Simulation summary

Task: estimate the GGA-PBE result for CoTiAl (I4mm).
Answer: density of states within about 0.2 eV of the Fermi level 0.940 states/eV per atom and mean Fermi velocity 2.312 10⁵ m/s

Q: What does SevenNet-l3i5+D3(BJ) (machine-learned potential) give for ordered Sn0.5Ge0.5Sb2Se4 (P1)?
A: The lowest optical phonon at the zone centre (negative if imaginary) is 29.54 cm⁻¹.

Task: estimate the GGA-PBEsol result for PtCdSb3 (I4mm) (remark: doubtful: it includes the strain energy of another functional's geometry).
Answer: formation energy 0.09 eV per atom

Task: estimate the r²SCAN result for BaSrZr2O6 (Fm-3m).
Answer: formation energy -3.62 eV per atom

Q: What does GGA-PBE give for ScPb2TaSe6 (Fm-3m)?
A: The lowest optical phonon at the zone centre (negative if imaginary) is -116.8 cm⁻¹.

Task: estimate the GGA-PBE result for Ag2CuIn (P3m1).
Answer: density of states within about 0.4 eV of the Fermi level 0.297 states/eV per atom

Task: estimate the GGA-PBEsol result for ZnN4H8Br2 (C2/m) (+1% biaxial strain in the (001) plane).
Answer: mean electron effective mass 0.57 electron masses

Task: estimate the PET-OMat-S (machine-learned potential) result for CaTiCo10 (P6/mmm).
Answer: volume 13.1 Å³ per atom

Task: estimate the r2SCAN+rVV10 result for FeSe (Cmme) (+1.5% uniaxial strain along [010]).
Answer: net magnetic moment 0.00 μB per atom

Q: What does PET-OMat-S (machine-learned potential) give for B2 ScAg (Pm-3m)?
A: The volume is 20.3 Å³ per atom.
In experiments on ScAg (Pm-3m), the volume is 19.86 Å³/atom (diffraction).

Task: estimate the optB88-vdW result for cadmium thioindate (Fd-3m).
Answer: calculated band gap 0.86 eV
As measured, it has a band gap of 2.3 eV (spinel).

Task: estimate the LDA result for RuCu3Al8 (C222) (+2% biaxial strain in the (010) plane, other dimensions held) (remark: doubtful).
Answer: energy relative to the unstrained cell 8.938 meV/atom